How well do first-principles methods describe orthorhombic AgSCN (Pnnm)?

### Volume
| source | value | notes |
|---|---|---|
| lab | 20.16 Å³/atom | diffraction |
| PET-OMat-S (machine-learned potential) | 21.8 Å³/atom | calculated |
| PET-MAD-S 1.6 (machine-learned potential) | 20.22 Å³/atom | calculated |
| HISS | 21.57 Å³/atom | calculated |
| DFT-LDA | 18.08 Å³/atom | calculated |
| HSE | 21.73 Å³/atom | calculated |
| r²SCAN | 20.23 Å³/atom | calculated |
| PET-OMAD-S+D3(BJ) (machine-learned potential) | 17.93 Å³/atom | calculated |
| GGA-PBEsol | 19.57 Å³/atom | calculated |
| MACE-MPA-0 (machine-learned potential) | 21.74 Å³/atom | calculated |
| MACE-MPA-0+D3(BJ) (machine-learned potential) | 20.12 Å³/atom | calculated |